Crystal & Space group & Method & Average volume per atom [Å3/atom] & experiment \\
\hline
Al3Pt2PdPr3 & P-62m & r2SCAN & 21.4 & - \\
CuLaOTe & P4/nmm & HSE06 & 20.5 & - \\
CoPd$_3$Sc$_4$ & Im$\bar{3}$m & r2SCAN & 17.4 & - \\
BaNb$_4$O$_6$ & P4/mmm & r2SCAN & 13.1 & - \\
CdLi$_2$O$_4$Ti & I$\bar{4}$2m & r2SCAN & 11.9 & - \\
CaFe2O4 & Pnma & r2SCAN+U & 10.7 & - \\
antiperovskite Ba$_3$OSn & Pm$\bar{3}$m & r2SCAN & 32.7 & volume = 32.34 Å³/atom (diffraction) \\
Fe$_7$Ni$_2$ & P$\bar{3}$m1 & r2SCAN & 11.6 & - \\
Zr3AlC & Pm-3m & r2SCAN & 18.4 & - \\
CaS & F$\bar{4}$3m & r2SCAN & 31.0 & CaS (Fm-3m): volume = 23.03 Å³/atom (diffraction) \\
Mo$_{12}$NiSi$_3$ & Fm$\bar{3}$ & r2SCAN & 14.5 & - \\
BaO$_3$Zn$_2$ & Immm & r2SCAN & 13.4 & - \\
Mn2Fe3Ge & I41/amd & r2SCAN & 12.7 & - \\
Li2AgGa2 & R-3m & r2SCAN & 15.4 & - \\
CaO$_{12}$Sr$_3$Ti$_4$ & C2 & HSE06 & 11.7 & - \\
Au$_5$Cu$_6$Si & Immm & r2SCAN & 14.2 & - \\
L11 PdPt & - & r2SCAN & 15.1 & - \\
permingeatite (Cu$_3$SbSe$_4$) & - & r2SCAN & 22.6 & volume = 22.59 Å³/atom (diffraction) \\
As$_3$LuZn$_3$ & P6$_3$/mmc & HSE06 & 21.3 & - \\
La2PtCu3 & Imm2 & r2SCAN & 21.1 & - \\
Au$_4$CeZn$_2$ & I4/mmm & r2SCAN & 18.7 & - \\
Cu$_2$HgSSnTe$_3$ & Cm & r2SCAN & 27.9 & - \\
ScW2 & Fd-3m & r2SCAN & 18.4 & - \\
Ru$_2$ScTi & Fm$\bar{3}$m & r2SCAN & 15.2 & - \\
Se$_5$V & Cmcm & r2SCAN+rVV10 & 23.9 & - \\
HgGa2O4 & Fd-3m & r2SCAN & 11.7 & - \\
β-O$_4$SiTh & - & r2SCAN+rVV10 & 12.3 & volume = 12.34 Å³/atom (100 K, diffraction) \\
Ca3Ga2Sn2 & Immm & r2SCAN & 27.3 & - \\
C$_5$Lu$_4$Ni$_2$ & Pmm2 & r2SCAN & 13.2 & - \\
Al$_4$CO$_4$ & Cmc2$_1$ & r2SCAN+rVV10 & 12.3 & volume = 12.46 Å³/atom (diffraction) \\
Ag$_3$Cu$_2$ & P4/nmm & r2SCAN & 15.0 & - \\
RuSb$_4$ & C2/m & r2SCAN & 26.6 & - \\